DFT results

| Compound | Symmetry | Theory | Remark | Result | expt. |
|---|---|---|---|---|---|
| VRuTaO6 | P4_2nm | AM05 | doubtful: it includes the strain energy of another functional's geometry | ΔE_f -2.16 eV per atom | - |
| Ba3Ca3Bi2SbH3 | R32 | HSE06 | - | calculated electronic band gap 1.23 eV | - |
| AlB2-type MgB2 | P6/mmm | mBEEF | - | atomic volume 9.4 Å³ per atom | volume 9.68 Å³/atom (diffraction) |
| Zr3Ti3Ga2P | P-62m | PBEsol | - | elastic stiffness constant C33 209.4 GPa; elastic stiffness constant C44 95.16 GPa; ν_H 0.248; polycrystalline longitudinal sound velocity 6.301 km/s; transverse acoustic velocity v_T in polycrystalline form 3.647 km/s; Debye temperature from elastic constants 465.5 K | - |